DFT results

[evGW0@r2SCAN] In7GaSe4S4 (P3m1): computed energy band gap = 1.56 eV
[r2SCAN+SOC] BaCa3Rh6Cu2 (R3m), uniaxial [0001] strain of -2.4%: density of states N(E) averaged over approximately EF ± 0.4 eV = 0.846 states/eV per atom
[r²SCAN] Al3GaSe6 (Cm), ε_biax = +1.5% in the (001) plane: computed energy band gap = 2.50 eV
[HSE06+D3] Bi2OS2 (P4/nmm), at 2 GPa: unit cell dimension a = 3.908 angstrom, c = 13.72 angstrom, D_calc = 7.894 g/cm³, average nearest-neighbor distance = 2.475 angstrom, minimum first-shell coordination distance d_min of S = 2.477 angstrom, maximum first-shell bond length around sulfur = 2.783 angstrom; vs lab value: Bi2OS2 (tetragonal layered, CeOBiS2 type, P4/nmm) at ambient pressure: a = 3.961, c = 13.802 Å (300 K, synchrotron powder XRD)
[r2SCAN+D3(BJ)] Hf2NbTe6 (P-31c): cell volume per atom = 29.0 A^3/atom
[HISS] Ti3GaN2 (P63/mmc): density of states N(E) averaged over approximately EF ± 0.4 eV = 0.372 states/eV per atom
[HSE] Pb2CdZnSe4 (Pm), pressure: 0.5 GPa: maximum first-shell bond length around zinc = 2.513 angstrom, ΔV/V = -2.120 %
[GGA-PBEsol] In2BiSe (Cmmm): density of states N(E) averaged over approximately EF ± 0.4 eV = 0.356 states/eV per atom